DFT results

crystal & space group & system & method & remark & result & experiment \\
\hline
PdTe & Fm-3m & +1.5% biaxial strain in the (001) plane, other dimensions held & PET-OMat-S (machine-learned potential) & without LO-TO splitting & highest phonon wavenumber at q = 0 (without LO–TO splitting) 128 1/cm & - \\
Te$_3$As$_4$ & R$\bar{3}$m & -1.5% strain applied along the [0001] axis & rev-vdW-DF2 & - & mean atomic volume 25.9 Å3/atom & - \\
Ga$_2$Al$_2$As$_3$Sb & P3m1 & - & MVS & - & average electron effective mass 0.16 mₑ & - \\
C$_{10}$H$_{10}$O$_2$S$_2$ & C2/c & +0.75% isotropic strain within the (010) plane & r2SCAN+rVV10 & - & average electron effective mass 2.33 mₑ & - \\
CdMg$_3$Zn$_4$Se$_8$ & P3m1 & - & HSE06 & - & E$_f$ -1.05 eV/atom & - \\
AsOF & Cc & - & r2SCAN & - & average electron effective mass 0.88 mₑ & - \\
TiSi$_4$C$_5$ & R3m & - & HSE06 & - & calculated E$_g$ (direct) 1.995 eV & - \\
Ti$_6$AlGaN$_2$ & Amm2 & at the lattice parameters of Zr$_6$AlGaN$_2$ & r2SCAN & - & mean nearest-neighbour (NN) spacing 2.345 Å; mean bond length between the Ti site and its 2 nearest neighbours 2.201 Å & - \\
calcium pyrotantalate (Ca$_2$Ta$_2$O$_7$) & Fd$\bar{3}$m & +2% isotropic strain within the (001) plane & PBEsol & - & mean atomic volume 13.2 Å3/atom & unstrained Ca2Ta2O7 (Fd-3m): volume 12.67 Å³/atom (diffraction) \\
Pb$_3$SnSe$_4$ & Cmmm & - & PBEsol & - & bulk modulus B 54 GPa & - \\
NbNiSi & P4/nmm & - & r2SCAN & - & E$_f$ -0.73 eV/atom & - \\
zinc-blende ZnSe & F$\bar{4}$3m & under +1.2% shear between [110] and [001] & PBEsol & - & ΔE vs. the undeformed cell 0.398 meV/atom; τ 0.477 GPa & - \\